Simulation summary

We ran HSE06@PBE on rhombohedral GaAlAsSb (R3m, rhombohedral) (uniaxial [0001] strain of -2%) and found that its theoretical lowest direct bandgap is 1.038 eV. In the lab, unstrained Nb2O2F3 (C2/c) shows a volume of 12.79 Å³/atom (296 K, diffraction). We ran PBE on Nb2O2F3 (C2/c) (+3% biaxial strain in the (001) plane) and found that its mean atomic volume is 13.5 Å^3/atom. When ScInN2 (P4/mmm) (+2.4% uniaxial strain along [110]) is calculated with LDA (remark: without LO-TO splitting), the highest phonon wavenumber at q = 0 (without LO–TO splitting) is 535 cm^-1. We ran PBE+D3(BJ) on As4S3Te3 (C2/m) and found that its mean atomic volume is 24.0 Å^3/atom. We ran PBE+D3(BJ) on monoclinic BiSbSeTe₂ (P2₁/m, monoclinic) (uniaxial [100] strain of +1.2%) and found that its E_strain is 0.744 meV per atom and its uniaxial stress (tension positive) is 0.654 GPa. When trigonal NbTiCN (P3m1, trigonal) is calculated with MACE-MPA-0 (machine-learned potential), the lowest Γ-point phonon frequency excluding acoustic modes (imaginary reported as negative) is 119.1 cm^-1. When CuAl2O4 (Fd-3m) is calculated with PBEsol, the C44 is 80.21 GPa, the largest on-site spin moment is 0.620 μB, the Poisson's ratio (Voigt–Reuss–Hill average) is 0.383, the longitudinal sound velocity vl (polycrystalline) is 7.627 km/s, the speed of sound (shear waves, polycrystal) is 3.318 km/s and the θD from the mean sound velocity is 528.3 K. We ran SCAN on orthorhombic Li₄TeSeO₈ (Amm2, orthorhombic) (+3% equibiaxial strain in (001), other strain components zero) and found that its mh* (harmonic average over directions) is 3.000 mₑ. In the lab, LaMnSi (P4/nmm) shows a saturation moment per atom of 0.08 μB (PbFCl type). We ran r2SCAN on tetragonal LaMnSi (P4/nmm, tetragonal) and found that its magnetic moment per atom is 0.62 μB per atom. When orthorhombic Nb₂MoRu₃Si₃ (Amm2, orthorhombic) is calculated with r2SCAN, the formation energy is -0.59 eV atom⁻¹. When Mo4FeCoB4 (P4/m) (-2% biaxial strain in the (110) plane) is calculated with PBE, the density of states within about 0.2 eV of the Fermi energy is 0.560 states/eV per atom, the spin polarisation near the Fermi level is -16.96 %, the largest on-site spin moment is 1.763 μB, the E_strain is 16.03 meV per atom and the mean in-plane normal stress in the tension-positive convention is -12.34 GPa. As measured, unstrained SiO2 (phase not stated) has a band gap of 9.0 eV (300 K). We ran SCAN on alpha-cristobalite SiO₂ (P4₃2₁2, tetragonal) ([001], [100] shear strain component = +2.25%) and found that its theoretical band gap Eg is 6.27 eV.